ordered AlP₀.₈Sb₀.₂ (space group Imm2) was studied in r²SCAN, where its theoretical band gap equals 0.84 eV.

Within HSE, In1 Pd1 Pt1 Y1 (space group F4̄3m) is found to have a theoretical band gap of 0.00 eV.

Cl6 Hg1 Na2 Pb1 (space group R3) (-0.75% uniaxial strain along [1-100]) was studied in GGA-PBEsol, where its theoretical band gap equals 2.21 eV.

Within evGW0@PBEsol, α-Ga2O3 (space group R-3c) is found to have a theoretical band gap of 4.82 eV. When Ga2O3 (R-3c) is measured, the band gap is 5.1 eV (α, corundum).

Within r2SCAN+SOC, Pb2 Se2 Sn1 Te1 (space group P3̄m1) (+3% biaxial strain in the (10-10) plane) is found to have a theoretical band gap of 0.00 eV.

Within TASK, ordered Sc₀.₅Al₀.₅N (space group R3̄m) (at 4 GPa) is found to have a theoretical band gap of 1.51 eV.

Within r²SCAN, MgHg3O4 (space group Cmmm) is found to have a theoretical band gap of 0.00 eV.

Ba1 K1 Sb1 (space group P4/nmm) was studied in r²SCAN, where its theoretical band gap equals 1.23 eV.

Within GGA-PBEsol, Cs1 H2 P1 (space group Imm2) is found to have a theoretical band gap of 1.73 eV.

A15 V₃Pt (space group Pm3̄n) (+1.6% biaxial strain in the (001) plane) was studied in HSE, where its theoretical band gap equals 0.00 eV. Experimentally, unstrained V3Pt (Pm-3n) has a band gap of 0 eV (a metal, no gap).

Cd1 Cl6 Cs1 Tl1 (space group P312) was studied in GW (G0W0 from HSE06), where its theoretical band gap equals 5.32 eV.

As2 Ga3 P2 Sb1 (space group P3m1) (at 4 GPa) was studied in r²SCAN, where its theoretical band gap equals 0.00 eV.

cubic perovskite BaMoO3 (space group Pm-3m) (+3.6% biaxial strain in the (001) plane, other dimensions held) was studied in GGA-PBEsol, where its theoretical band gap equals 0.00 eV.

Within GGA-PBEsol, Ga1 Se2 Y3 (space group C2/m) is found to have a theoretical band gap of 0.00 eV.

In1 Sb1 (+2.4% uniaxial strain along [110]) was studied in HISS+SOC, where its theoretical band gap equals 0.34 eV. Measurements on unstrained In1 Sb1 (zinc blende, F-43m) find a band gap of 0.24 eV.

Within HISS, Hf2 O1 Ti2 (space group P3̄m1) (on the lattice of Hf2Zr2O) is found to have a theoretical band gap of 0.00 eV.

Within HSE, As1 In1 Li1 (space group P3̄m1) (on the lattice of LiInP) is found to have a theoretical band gap of 0.72 eV.

Within LDA, Ca1 In2 O4 (space group P2₁/m) is found to have a theoretical band gap of 1.96 eV. In the lab, Ca1 In2 O4 (Pnma) shows a band gap of 3.2 eV (powder, approximate, RuO2-loaded photocatalyst).

Within GGA-PBEsol, Mg1 Se2 (space group R3̄m) (+2.4% biaxial strain in the (0001) plane) is found to have a theoretical band gap of 0.00 eV.

Within revM06, ordered Ga₀.₂₅Al₀.₇₅As₀.₂₅Sb₀.₇₅ (space group P3m1) is found to have a theoretical band gap of 1.64 eV.

Within HSE, TiVAlN (space group P-6m2) is found to have a theoretical band gap of 0.00 eV.

Within HISS, Al1 Au3 Ga2 O6 (space group C2/m) is found to have a theoretical band gap of 2.12 eV.

Within M06-SX, Mg2 N2 Ni1 (space group C2/m) (remark: doubtful) is found to have a theoretical band gap of 0.81 eV.

ordered BaSe₀.₅Te₀.₅ (space group R3̄m) was studied in HSE, where its theoretical band gap equals 2.34 eV.